According to rigid-ion Morse (force field), protoenstatite (magnesium metasilicate) (+1.2% biaxial strain in the (001) plane) has a strain energy of 1.776 meV/atom and a mean in-plane stress (negative in compression) of 2.104 GPa.
According to AM05, InAl₂AsSb₂ (space group P3m1, no. 156) (on the lattice of GaAl2AsSb2) (remark: doubtful: the gap is so narrow that the bands may be crossed or inverted) has a calculated direct gap E_g,dir of 0.052 eV.
According to PBEsol, RuNiSi₄ (space group P4/mmm, no. 123) has a density of electronic states g(E) within roughly 0.2 eV on either side of the Fermi level of 0.354 states/eV per atom, a G_VRH of 48.74 GPa, an E_VRH of 133.4 GPa, a C11 of 223.1 GPa, a C12 of 120.6 GPa and a C13 of 155.2 GPa.
According to PBEsol, pyrite cobalt disulfide (no spin) has an energy difference ΔE relative to the calculation started from ferromagnetic (FM) order of 7.09 meV per Co atom.
According to PBE+D3(BJ), a sheet of GaAlTe2 (+1.6% biaxial strain in its plane) (remark: doubtful) has an ionization potential of 5.39 eV.
At the PBE level, Co2FeMg (space group Fm-3m) shows a min. optical phonon freq. at Γ (imag. as negative) of 188.0 cm-1.
When HfAu2 (MoSi2 type, I4/mmm) at ambient pressure is measured, a = 3.52 Å. At the PBEsol level, HfAu₂ (space group I4/mmm, no. 139) (at 8 GPa) shows a unit-cell edge length a of 3.465 angstrom, a length of lattice vector c of 8.570 angstrom, a ρ of 18.48 g cm⁻³, an average nearest-neighbor distance of 2.830 angstrom, a d_min(Hf–first shell) of 2.842 angstrom and a largest Hf–ligand distance in the first coordination shell of 2.846 angstrom.
At the r2SCAN level, Li2TiSiO5 (space group P4/nmm) (+1.5% biaxial strain in the (001) plane, other dimensions held) shows an average electron effective mass of 2.49 m0.
At the PBEsol level, Cd₈STe₇ (space group Pmmm, no. 47) shows a formation energy from the elements of -0.27 eV/atom.
According to PET-OMAD-S (machine-learned potential), Sc₂PtGa (space group Fm-3m, no. 225) has a cell volume per atom of 17.7 Å³/atom.
At the PBEsol level, TiTaMo₂ (space group Imm2, no. 44) shows a density of electronic states g(E) within roughly 0.2 eV on either side of the Fermi level of 0.853 states/eV per atom and an average electron speed at the Fermi level of 4.351 10⁵ m/s.
According to PBE, PbAl₂CGe (space group P3m1, no. 156) has a density of electronic states g(E) within roughly 0.2 eV on either side of the Fermi level of 0.237 states/eV per atom.
At the PET-MAD-S 1.6 (machine-learned potential) level, LuScTa2O8 (space group Cm) (-3% uniaxial strain along [100], other dimensions held) shows a strain energy of 10.54 meV/atom and an axial stress under uniaxial loading (tensile positive) of -8.102 GPa.
According to PBEsol, Fe₂AsSb (space group Amm2, no. 38) (+3% biaxial strain in the (001) plane, other dimensions held) has a density of electronic states g(E) within roughly 0.4 eV on either side of the Fermi level of 1.055 states/eV per atom, a spin polarisation of the electronic states near the Fermi level of -40.33 %, a largest single-site spin moment (m_max) of 1.586 μ_B, a strain energy of 25.59 meV/atom and a mean in-plane stress (negative in compression) of 8.255 GPa.
As measured, unstrained Cd2NF (alloy, Fm-3m) has an optical gap of 2.48 eV (298 K, UV-vis diffuse reflectance). At the WC level, Cd₂NF (space group R-3m, no. 166) (+0.5% uniaxial strain along [0001]) shows a calculated E_gap of 0.00 eV.
At the PBE level, Fe2Co2Au3 (space group I4mm) shows a density of electronic states g(E) within roughly 0.2 eV on either side of the Fermi level of 0.997 states/eV per atom, a spin polarisation of the electronic states near the Fermi level of -68.50 % and a largest single-site spin moment (m_max) of 2.837 μ_B.
At the revPBE level, IrAl₂ (space group P4/mmm, no. 123) (+0.5% uniaxial strain along [110]) shows a density of electronic states g(E) within roughly 0.2 eV on either side of the Fermi level of 0.316 states/eV per atom and an average electron speed at the Fermi level of 8.591 10⁵ m/s.
According to PET-OMAD-S (machine-learned potential), Ta₃Si₅ (space group P4/mmm, no. 123) has a cell volume per atom of 14.8 Å³/atom.
At the PBE+D3(BJ) level, NbWSe3Te (space group P3m1) (+0.75% biaxial strain in the (0001) plane) shows a calculated E_gap of 0.00 eV.
Measurements on BaTiO3 (tetragonal, P4mm) at ambient pressure find a smallest direct gap of 3.05 eV (single crystal, 298 K, from k^2 extrapolation, optical absorption edge). At the GW (G0W0 from PBE) level, tetragonal perovskite barium titanate (at 8 GPa) shows a calculated direct gap E_g,dir of 3.421 eV.
According to PBEsol, SrEuMg4Sb4 (space group P2/m) has a ρ of 4.716 g cm⁻³, an average nearest-neighbor distance of 2.940 angstrom, a unit-cell edge length a of 7.630 angstrom, a unit-cell edge length b of 4.694 angstrom, a length of lattice vector c of 8.099 angstrom and a conventional unit cell angle β of 90.07 degrees.
According to r2SCAN, YMn₃V₃Ge₆ (space group P6mm, no. 183) has a net spin moment of 0.57 Bohr magnetons per atom.
At the PBE+U level, NaTi₆Cr₂O₁₃ (space group R-3, no. 148) shows a net spin moment of 0.00 Bohr magnetons per atom.
At the SevenNet-0 (machine-learned potential) level, Ag2CuSn (space group P3m1) shows a C44 of 13.02 GPa, a Voigt-Reuss-Hill Poisson ratio ν_VRH of 0.426, a v_L (polycrystal) of 3.320 km s⁻¹, a speed of sound (shear waves, polycrystal) of 1.193 km s⁻¹ and an elastic Debye temperature θ_D of 151.9 K.
According to PBE, InGaN2 (space group Cm) (+1.5% uniaxial strain along [100]) has a cell volume per atom of 13.9 Å³/atom.
Experiment gives unstrained Si2N2O (sinoite, Cmc21) a refractive index of 1.855 (at 589 nm, middle principal value). At the PBEsol level, sinoite (disilicon dinitride oxide) (-1.2% biaxial strain in the (010) plane) shows a min. optical phonon freq. at Γ (imag. as negative) of 185.4 cm-1, an average high-frequency dielectric constant of 3.402 and an orientationally averaged refractive index in the long-wavelength limit of 1.844.
According to PBEsol, corundum-type In2O3 (space group R-3c) (+2.25% uniaxial strain along [11-20], other dimensions held) has an axial stress under uniaxial loading (tensile positive) of 6.044 GPa.
As measured, CdS (P63mc) has an electronic permittivity of 5.26 and a refractive index of 2.529 (wurtzite). According to PBE, wurtzite CdS (space group P63mc) (remark: doubtful) has an average high-frequency dielectric constant of 6.191 and an orientationally averaged refractive index in the long-wavelength limit of 2.488.
According to PBEsol, LuBiGa₂O₆ (space group P4/mmm, no. 123) has a cell volume per atom of 11.1 Å³/atom.
At the GLLB-SC level, GaPSe₄ (space group I-4, no. 82) (-3.6% biaxial strain in the (001) plane) shows a directionally averaged hole effective mass (harmonic mean) of 0.714 m0.
At the r²SCAN+D3(BJ)-ATM level, α-vanadium pentoxide (space group Pmmn, no. 59) shows a G_VRH of 38.57 GPa and an E_VRH of 98.92 GPa.
When MnFe2Si (Fm-3m) is measured, the volume is 10.92 Å³/atom (diffraction). According to SevenNet-0 (machine-learned potential), Heusler MnFe₂Si has a cell volume per atom of 10.9 Å³/atom.